When ordered Mg₀.₂₅Cd₀.₅Zn₀.₂₅Te (Cm) (+3% [100]/[010] shear strain) is calculated with r²SCAN, the hole mass (harmonic mean over directions) is 0.280 m_e, the energy relative to the unstrained cell is 1.114 meV/atom and the shear stress is 0.359 GPa.
We ran PET-OMat-S+D3(BJ) (machine-learned potential) on ordered AlP₀.₅As₀.₅ (R3m) and found that its volume is 21.5 Å³/atom.
We ran GGA-PBE on R8 Ge (R-3) (+2.4% biaxial strain in the (0001) plane) and found that its volume is 22.3 Å³/atom. Measurements on unstrained Ge (Fd-3m) find a volume of 22.64 Å³/atom (298 K, diffraction).
When Zr3Ge3N8 (R3) (+1.6% biaxial strain in the (0001) plane) is calculated with GGA-PBE, the volume is 14.0 Å³/atom.
We ran GGA-PBE on Cs3La3Si2I4 (Cc) (+1% biaxial strain in the (001) plane, other dimensions held) and found that its energy relative to the unstrained cell is 1.075 meV/atom and its mean in-plane stress, positive in tension is 0.364 GPa.
When ordered Ga₀.₅Al₀.₅P₀.₂₅As₀.₇₅ (P4̄m2) ((001)-plane biaxial strain: -1%) is calculated with optB88-vdW (remark: doubtful), the mean electron mass is 0.12 m_e.
We ran r²SCAN on B1-MoN (Fm-3m) and found that its density of states within about 0.2 eV of the Fermi level is 0.799 states/eV per atom and its mean Fermi velocity is 6.315 10⁵ m/s.
When W3MoSe8 (Pmm2) (-1.6% uniaxial strain along [100]) is calculated with DFT-LDA, the calculated smallest direct gap is 1.176 eV.
When VCoB₂ (I4̄m2) (fixed MnCoB₂ cell) is calculated with GGA-PBEsol, the mean distance to the nearest neighbour is 1.921 Å and the mean distance from the V site to its 7 nearest neighbours is 2.193 Å.
When Ge3SiO8 (P2) (-1% biaxial strain in the (001) plane) is calculated with PET-OMat-S (machine-learned potential), the energy relative to the unstrained cell is 2.555 meV/atom and the mean in-plane stress, positive in tension is -4.589 GPa.
When ordered Si₀.₅Ge₀.₅ (Cm) (uniaxially strained by +2.4% along [010]) is calculated with rVV10, the hole mass (harmonic mean over directions) is 0.129 m_e.
We ran PET-MAD-S 1.6+D3(BJ) (machine-learned potential) on NaInO₂ (R3̄m) and found that its volume is 12.1 Å³/atom.
We ran MACE-MPA-0 (machine-learned potential) on CoMnSb (I4̄m2) (remark: not the ground state) and found that its elastic Debye temperature is 357.8 K.
We ran GFN1-xTB (tight binding) on ordered W₀.₂₅Mo₀.₇₅SSe (P3m1) (uniaxially strained by -3% along [112̄0]) (remark: doubtful: it relaxed to a cell whose proportions differ from the given one's by over 8%) and found that its calculated smallest direct gap is 0.765 eV.
When PbBiGaTe₄ (I4̄m2) is calculated with GGA-PBEsol, the volume is 33.3 Å³/atom.
We ran PBE+D3(BJ) on SnZrS₂Se₂ (P3m1) and found that its volume is 23.8 Å³/atom.
When Nb₃RuN₄ (P3m1) ((0001)-plane biaxial strain: +1.5%) is calculated with GGA-PBEsol, the lattice constant a is 3.152 Å, the lattice constant c is 9.885 Å, the density is 8.510 g/cm³, the mean distance to the nearest neighbour is 2.142 Å, the shortest distance from Nb to its first shell of neighbours is 2.145 Å and the longest distance from Nb to its first shell of neighbours is 2.329 Å.
We ran r²SCAN on CaHF (F-43m) and found that its volume is 13.3 Å³/atom.
We ran PBE+SOC on CoTiNi₂Ge₄ (Pm) and found that its density of states within about 0.2 eV of the Fermi level is 0.567 states/eV per atom.
We ran r²SCAN on ordered Sn₀.₂₅Si₀.₇₅ (Pmn2₁) and found that its volume is 23.3 Å³/atom.
We ran GGA-PBE on InSb (Pmmn) (uniaxially strained by -0.75% along [100]) and found that its lattice constant a is 5.582 Å, its lattice constant b is 6.140 Å, its lattice constant c is 3.290 Å, its density is 6.968 g/cm³, its mean distance to the nearest neighbour is 3.070 Å and its shortest distance from Sb to its first shell of neighbours is 3.070 Å. In experiments on unstrained InSb (F-43m), the density is 5.78 g/cm³ (300 K).
We ran r²SCAN on α-LiIO₃ (+3% strain along the [0001] axis, no transverse cell relaxation) and found that its calculated band gap is 3.74 eV. As measured, unstrained LiIO3 (P63) has a band gap of 4.0 eV (room-temperature experimental gap).
We ran r²SCAN on alpha-WB (I41/amd) (-3% uniaxial strain along [110]) and found that its volume is 10.2 Å³/atom. Measurements on unstrained WB (I41/amd) find a volume of 10.27 Å³/atom (diffraction).
We ran GGA-PBEsol on AgCuIn (I4mm) and found that its energy of formation is 0.03 eV/atom.